First-principles data

At the PET-MAD-S 1.6+D3(BJ) (machine-learned potential) level, Na3Li3Cl4I2 (space group P2/m) shows an incompressibility of 29 GPa.

At the HSEsol level, a neutral Sb-on-Ga antisite in Al3GaSb3Bi (space group Pmm2) (32-atom cell) shows a net μ_spin per cell of 0.000 Bohr magnetons and a maximum local spin moment of 0.000 Bohr magnetons.

At the PW91 level, As2Hf3S3(10-10) (space group #189) (18.6 Å film) shows a D(E) averaged from about 0.2 eV below to about 0.2 eV above EF of 0.143 states/eV per atom.

At the PBE level, a neutral lithium-site vacancy (site 1 of 2) in lithium iron nickel oxide Li2FeNiO4 (space group #119) (32-atom cell) shows a maximum local spin moment of 2.719 Bohr magnetons.

According to PBEsol, the (001) surface of YNbO4 (space group P2/c) (5.3 Å film) (remark: doubtful: the cells may differ in a second way, such as a distortion that only some of them made, so their differences needn't come from the stated change) has a surface energy γ of 0.93 J/m2.

According to rev-vdW-DF2, the neutral oxygen interstitial in germanium(IV) selenide (space group #164) (27-atom cell) (remark: doubtful: the average over energy may be far from the value at the Fermi level itself, and can even change the other way) has a D(E) averaged from about 0.4 eV below to about 0.4 eV above EF of 0.298 states/eV per atom.

According to vdW-DF-cx, the (001) surface of NaSbO2 (space group C2/c) (10.9 Å film) (remark: doubtful: it includes the strain energy of another functional's geometry) has a surface energy γ of 0.61 J/m2.

According to revPBE, the (110) surface of B2 CoFe (space group Pm-3m) (12.1 Å film) has a magnetic moment per atom of 2.28 μB per atom.

At the PBE level, Cd2SSe(11-20) (space group #160) (8.6 Å film) shows an average nearest-neighbor distance of 2.538 angstrom, a distance between the top and bottom atomic planes of the slab of 7.041 angstrom and a minimum interatomic distance of 2.490 angstrom.

According to PBE, AsIn2N(100) (space group #31) (3.9 Å film) has a surface energy γ of 0.28 J/m2.

At the LDA level, a (110)-oriented surface of Hf-Ti compound HfTi2 (space group #12) (8.8 Å film) (remark: doubtful: it includes the strain energy of another functional's geometry) shows a surface energy γ of 2.06 J/m2.

At the PBEsol level, the Fe-Co compound Fe4Co (space group #87) shows a D(E) averaged from about 0.4 eV below to about 0.4 eV above EF of 0.665 states/eV per atom, a spin polarisation in the vicinity of the Fermi level of -8.06 % and a maximum local spin moment of 2.526 Bohr magnetons.

At the HSE06@PBE level, wurtzite boron monophosphide shows a theoretical smallest valence-to-conduction band gap at the same k-point of 3.597 eV. As measured, BP (F-43m) has a smallest direct gap of 4.25 eV (film, photo- and electroreflectance).

At the PBE level, substitutional tungsten on the molybdenum site (site 3 of 4) in Ta-Nb-Mo compound Ta2NbMo4 (space group #42) (25% W) shows a unit cell dimension a of 3.213 angstrom, a b-axis lattice constant of 4.608 angstrom, a lattice parameter c of 31.73 angstrom, an average bond length at the dopant site (14 nearest neighbors) of 2.968 angstrom and a relative change in volume per atom of 0.203 %.

According to LDA, the (100) surface of CoNiCu (space group C2/m) (6.1 Å film) (remark: doubtful: it includes the strain energy of another functional's geometry) has a surface energy γ of 2.85 J/m2.

At the HSEsol level, the (0001) surface of ilmenite-type MgGeO3 (space group R-3) (18.3 Å film) shows a theoretical smallest valence-to-conduction band gap at the same k-point of 5.608 eV. As measured, bulk MgGeO3 (Pbca) has an optical gap of 5.68 eV (polycrystal, 295 K, diffuse reflectance).